Computed values

MACE-MPA-0 (machine-learned potential) predicts that YScGa₄N₆ (Cm) (-2.4% biaxial strain in the (001) plane) has a ΔE vs. the undeformed cell of 12.72 meV per atom and a mean in-plane stress (negative in compression) of -6.937 GPa.
PBE gives Pb4S2SeTe (C2/m) a calculated direct band gap of 0.535 eV.
r2SCAN gives NaBa3N (P63/mmc) (remark: doubtful) a N(E) within ~0.2 eV of EF of 0.681 states/eV per atom.
HSE06 predicts that an ultrathin sheet of ordered Cd₀.₅Zn₀.₅Cl₂ (on the lattice of MgZnCl4) has a calculated direct band gap of 5.776 eV.
PBE predicts that LaScF₆ (P3̄m1) (remark: doubtful) has an effective mass of electrons of 6.59 m0.
PBEsol predicts that tantalum pentoxide (Cm) (+3% uniaxial strain along [001]) has an effective mass of electrons of 2.34 m0.
PBE gives B1 scandium nitride an E_form of -1.92 eV atom⁻¹. In the lab, it shows a formation enthalpy of -67.5 kcal/mol.
LDA predicts that BiVSe₄ (Cm) (at 1 GPa) has a magnetization M of 0.00 Bohr magnetons per atom.
PBEsol predicts that ordered Hf₀.₅Zr₀.₅O₂ (Pc) (+2% biaxial strain in the (010) plane) has a volume of 11.3 A^3/atom.
PBE predicts that Li₂NbAsO₆ (R3) has an effective mass of electrons of 1.08 m0.
PBE gives orthorhombic CoSe2 (Pnnm) a volume of 17.3 A^3/atom. Experiment gives CoSe2 (Pa-3) a volume of 16.76 Å³/atom (diffraction).
vdW-DF-C09 gives D022 tantalum trialuminide (I4/mmm) a volume of 15.8 A^3/atom. Measurements on it find a volume of 15.75 Å³/atom (293 K, diffraction).
PET-OMat-S (machine-learned potential) gives barium iron tantalate (P4/mmm) (+3% biaxial strain in the (001) plane) (remark: not the ground state) a ΔE vs. the undeformed cell of 21.53 meV per atom and a mean in-plane stress (negative in compression) of 7.915 GPa.
PBE gives spinel tin nitride (Fd3̄m) a calculated energy band gap of 0.50 eV. Measurements on it find a band gap of 1.6 eV (powder, soft X-ray absorption and emission spectroscopy).
GW (G0W0@PBEsol) gives wurtzite germanium carbide (P6₃mc) (at 1.5 GPa) a calculated direct band gap of 4.008 eV.
r2SCAN+D3(BJ) predicts that t-selenium has a calculated direct band gap of 0.728 eV. When it is measured, the smallest direct gap is 1.95 eV (at an unstated temperature).